Simulation summary

Q: What does LDA give for rhombohedral LaYAl2O6 (R32, #155)?
A: The formation enthalpy is -3.66 eV per atom.

Q: What does vdW-DF-cx give for La2Si2O7 (P21/m) (remark: doubtful: it includes the strain energy of another functional's geometry)?
A: The formation enthalpy is -3.27 eV per atom.

Q: What does PBEsol give for tetragonal Ba4SrSn5O15 (P4/mmm, #123) (remark: doubtful: it includes the strain energy of another functional's geometry)?
A: The formation enthalpy is -2.33 eV per atom.

Task: estimate the PBEsol result for tetragonal GdIrSi3 (I4mm, #107).
Answer: formation enthalpy -0.88 eV per atom

Q: What does MACE-MPA-0 (machine-learned potential) give for trigonal CrMoN2 (P3m1, #156)?
A: The formation enthalpy is -0.43 eV per atom.

Q: What does PBEsol give for rhombohedral Si5C4Ge (R3m, #160)?
A: The formation enthalpy is -0.01 eV per atom.

As measured, HfO2 (P21/c) has a formation enthalpy of -1144.7 kJ/mol (monoclinic, 298 K).
Task: estimate the r2SCAN result for monoclinic HfO2 (P21/c) (remark: doubtful: it includes the strain energy of another functional's geometry).
Answer: formation enthalpy -3.80 eV per atom

Task: estimate the rev-vdW-DF2 result for trigonal PbSi3C3Sn (P3m1, #156).
Answer: formation enthalpy -0.02 eV per atom

Task: estimate the SevenNet-0 (machine-learned potential) result for trigonal Ag2InSn (P3m1, #156).
Answer: formation enthalpy 0.04 eV per atom

Task: estimate the PET-OMAD-S (machine-learned potential) result for tetragonal Sc4AlN5 (I4/mmm, #139).
Answer: formation enthalpy -1.89 eV per atom

Q: What does PBE give for trigonal TiCoNiSi6 (P3m1, #156)?
A: The formation enthalpy is -0.34 eV per atom.

Task: estimate the r2SCAN+rVV10 result for hexagonal InGaSSe (P-6m2, #187) (remark: doubtful: it includes the strain energy of another functional's geometry).
Answer: formation enthalpy -0.67 eV per atom

Q: What does SCAN give for monoclinic ScAlO3 (Cm, #8) (remark: doubtful: it includes the strain energy of another functional's geometry)?
A: The formation enthalpy is -3.50 eV per atom.

Task: estimate the PET-OMAD-S (machine-learned potential) result for Ga5AlSb6 (P3m1).
Answer: formation enthalpy -0.12 eV per atom

Task: estimate the r2SCAN result for Ba3ZrHf2O9 (P4/mmm).
Answer: formation enthalpy -3.72 eV per atom

Task: estimate the PBE result for orthorhombic Cd8S2Se3Te3 (Pmm2, #25).
Answer: formation enthalpy -0.38 eV per atom

Q: What does LDA give for GeBiSbSe4 (R3m)?
A: The formation enthalpy is -0.32 eV per atom.

Q: What does optB88-vdW give for tetragonal CdSn2MgO4 (P4mm, #99) (remark: doubtful: it includes the strain energy of another functional's geometry)?
A: The formation enthalpy is -1.53 eV per atom.

Q: What does AM05 give for tetragonal InLiO (P4/mmm, #123)?
A: The formation enthalpy is -1.07 eV per atom.

Task: estimate the SevenNet-l3i5 (machine-learned potential) result for tetragonal AgTlS2 (I-4m2, #119) (remark: doubtful: it relaxed to a cell whose proportions differ from the given one's by over 8%).
Answer: formation enthalpy 0.09 eV per atom

Q: What does SevenNet-l3i5 (machine-learned potential) give for HfTi2N3 (P2/m)?
A: The formation enthalpy is -1.76 eV per atom.

Task: estimate the SevenNet-l3i5 (machine-learned potential) result for monoclinic Pd3Ir2NiSi3 (Pm, #6).
Answer: formation enthalpy -0.62 eV per atom

Task: estimate the PBE result for a 2D sheet of GeBi2Se2Te2 (remark: doubtful: it includes the strain energy of another functional's geometry).
Answer: formation enthalpy -0.23 eV per atom

Task: estimate the PBE result for tetragonal CoNiGeSi (P4mm, #99) (remark: doubtful: it includes the strain energy of another functional's geometry).
Answer: formation enthalpy -0.27 eV per atom

Experiment gives YTaO4 (P2/c) a formation enthalpy of -2067 kJ/mol (M' monoclinic, powder, 298 K, oxide melt solution calorimetry with literature oxide enthalpies).
Q: What does LDA give for M'-type YTaO4 (remark: doubtful: it includes the strain energy of another functional's geometry)?
A: The formation enthalpy is -3.64 eV per atom.

Q: What does PBE give for orthorhombic ZrSi2C2Sn (Imm2, #44)?
A: The formation enthalpy is 0.16 eV per atom.

Task: estimate the r2SCAN+rVV10 result for tetragonal VPdGe (P4/nmm, #129) (remark: doubtful: it includes the strain energy of another functional's geometry).
Answer: formation enthalpy -0.28 eV per atom

Task: estimate the LDA result for trigonal InGa3Al2P6 (P3m1, #156).
Answer: formation enthalpy -0.44 eV per atom

Task: estimate the PBEsol result for NbRuCoAg (Pmmm).
Answer: formation enthalpy 0.09 eV per atom

Q: What does PBEsol give for cubic PtCuIr (F-43m, #216)?
A: The formation enthalpy is 0.62 eV per atom.

Task: estimate the r2SCAN result for tetragonal Pb2ZrTiO6 (I4mm, #107) (remark: doubtful: it includes the strain energy of another functional's geometry).
Answer: formation enthalpy -2.61 eV per atom

Task: estimate the MS2 result for cubic Ag2SiF6 (Fm-3m, #225).
Answer: formation enthalpy -2.02 eV per atom